First-principles data

r2SCAN predicts that SnPbGe$_4$Si$_{10}$ [#38] (biaxial ε$_∥$ = +1.5%, (010) plane) has an a of 8.123 Å, a unit cell dimension b of 7.945 Å, a lattice parameter c of 11.42 Å, a theoretical density of 4.041 g/cm³, an average nearest-neighbor distance of 2.414 Å and a d$_{min}$(Pb–first shell) of 2.625 Å.
When ZnS (β, hexagonal 6mm, P63mc) is measured, the density is 4.1 g/cm³ (single crystal). HSE06 gives ZnS [P3m1] an a of 3.836 Å, a lattice parameter c of 75.18 Å, a theoretical density of 4.052 g/cm³, an average nearest-neighbor distance of 2.349 Å and a shortest Zn–X distance (X any atom) of 2.349 Å.
HSE06 predicts that Y$_3$ScO$_6$ [#146] has an a of 5.658 Å, a lattice parameter c of 14.80 Å, a theoretical density of 4.949 g/cm³, an average nearest-neighbor distance of 2.163 Å, a d$_{min}$(Sc–first shell) of 2.100 Å and a longest Sc–neighbour distance in the first coordination sphere of 2.191 Å.
Experiment gives IrSn (NiAs type, P63/mmc) at ambient pressure a = 3.988, c = 5.567 Å (298 K). r2SCAN gives NiAs-type IrSn [P63/mmc] (at 12 GPa) an a of 3.900 Å, a lattice parameter c of 5.569 Å, a theoretical density of 14.08 g/cm³, an average nearest-neighbor distance of 2.647 Å, a d$_{min}$(Sn–first shell) of 2.647 Å and a longest Sn–neighbour distance in the first coordination sphere of 2.647 Å.
Experimentally, unstrained Se (gray (hexagonal), P3121) has a = 4.36, c = 4.95 Å. r2SCAN+D3(BJ) gives trigonal Se [P3121] (+4.5% uniaxial strain along [11-20]) (remark: doubtful) an a of 4.300 Å.
r2SCAN+D3(BJ) predicts that ordered HfS$_{0.8}$Se$_{1.2}$ [#12] has an a of 13.80 Å, a unit cell dimension b of 3.695 Å, a lattice parameter c of 14.13 Å, a theoretical density of 6.895 g/cm³, an average nearest-neighbor distance of 2.580 Å and an angle β between the conventional lattice vectors a and c of 92.41 degrees.
r2SCAN+rVV10 predicts that Ge$_4$Sb$_2$S$_7$ [#166] (uniaxial strain ε = -2% along [1$\bar{1}$00]) has an a of 3.781 Å, a lattice parameter c of 65.63 Å, a theoretical density of 4.595 g/cm³, an average nearest-neighbor distance of 2.643 Å, a d$_{min}$(Ge–first shell) of 2.644 Å and a longest Ge–neighbour distance in the first coordination sphere of 2.706 Å.
Experimentally, SiSe2 (Ibam) has a = 6.003 Å (quoted from Pearson's Handbook, on the paper's own axes) and a density of 3.65 g/cm³. r2SCAN+D3(BJ) predicts that orthorhombic SiSe2 [Ibam] has an a of 5.954 Å, a unit cell dimension b of 9.654 Å, a lattice parameter c of 5.840 Å, a theoretical density of 3.681 g/cm³, an average nearest-neighbor distance of 2.281 Å and a d$_{min}$(Si–first shell) of 2.281 Å.
PBEsol predicts that MnNi$_5$ [#189] has an a of 4.282 Å, a lattice parameter c of 4.025 Å, a theoretical density of 9.054 g/cm³ and an average nearest-neighbor distance of 2.454 Å.
r2SCAN predicts that Mg2IrCuO6 [R3] has an a of 5.088 Å, a lattice parameter c of 13.59 Å, a theoretical density of 6.543 g/cm³ and an average nearest-neighbor distance of 1.964 Å.
HSE06 gives LaSc3As4Se4 [Pm] an a of 7.072 Å, a unit cell dimension b of 3.776 Å, a lattice parameter c of 9.462 Å, a theoretical density of 5.845 g/cm³, an average nearest-neighbor distance of 2.715 Å and an angle β between the conventional lattice vectors a and c of 90.47 degrees.
r2SCAN gives Mn$_5$Co [#47] an a of 2.411 Å, a unit cell dimension b of 3.859 Å, a lattice parameter c of 6.705 Å, a theoretical density of 8.883 g/cm³ and an average nearest-neighbor distance of 2.289 Å.